{"formula": "4H-germanium", "sg": "P63/mmc", "xc": "MACE-MPA-0 (machine-learned potential)", "remark": "without LO-TO splitting", "ω_max(Γ) [cm⁻¹]": 275, "experiment": "Ge (diamond cubic, Fd-3m): highest zone-centre phonon = 300.5 cm⁻¹ (300 K, micro-Raman spectroscopy)"}
{"formula": "zinc-blende InAs", "sg": "F-43m", "case": "+2% biaxial strain in the (001) plane", "xc": "revPBE", "remark": "without LO-TO splitting", "ω_max(Γ) [cm⁻¹]": 190, "experiment": "unstrained InAs (F-43m): highest zone-centre phonon = 221.8 cm⁻¹ (polycrystal, 295 K, micro-Raman)"}
{"formula": "Mg3Al4", "sg": "C2/m", "xc": "PET-MAD-S 1.6 (machine-learned potential)", "remark": "without LO-TO splitting", "ω_max(Γ) [cm⁻¹]": 310}
{"formula": "CuPt-ordered InGaAs2", "sg": "R3m", "case": "under biaxial strain of +1% in the (0001) plane", "xc": "DFT-r2SCAN", "remark": "without LO-TO splitting", "ω_max(Γ) [cm⁻¹]": 246}
{"formula": "Cd4HgS5", "sg": "Cm", "xc": "Stillinger-Weber (force field)", "remark": "without LO-TO splitting", "ω_max(Γ) [cm⁻¹]": 378}
{"formula": "VMoS5", "sg": "I4mm", "xc": "PET-MAD-S 1.6 (machine-learned potential)", "remark": "without LO-TO splitting", "ω_max(Γ) [cm⁻¹]": 465}
{"formula": "Mo2Ti2CN", "sg": "Pm", "xc": "MACE-MPA-0 (machine-learned potential)", "remark": "without LO-TO splitting", "ω_max(Γ) [cm⁻¹]": 560}
{"formula": "AlH2F", "sg": "P4/mmm", "case": "on the lattice of GaH2F", "xc": "PET-MAD-S 1.6 (machine-learned potential)", "remark": "without LO-TO splitting", "ω_max(Γ) [cm⁻¹]": 1764}
{"formula": "Pd5CuSn6", "sg": "P-3m1", "xc": "PET-OMat-S (machine-learned potential)", "remark": "without LO-TO splitting", "ω_max(Γ) [cm⁻¹]": 200}
{"formula": "BaPd2Sb2", "sg": "P4/mmm", "case": "under biaxial strain of -1% in the (001) plane", "xc": "CHGNet 0.3.0 (machine-learned potential)", "remark": "without LO-TO splitting", "ω_max(Γ) [cm⁻¹]": 161}
{"formula": "K5AgS3", "sg": "P-62m", "xc": "SevenNet-l3i5 (machine-learned potential)", "remark": "without LO-TO splitting", "ω_max(Γ) [cm⁻¹]": 238}
{"formula": "ScInN2", "sg": "P4/mmm", "case": "ε_[110] = +2.4%, uniaxial", "xc": "DFT-r2SCAN", "remark": "without LO-TO splitting", "ω_max(Γ) [cm⁻¹]": 536}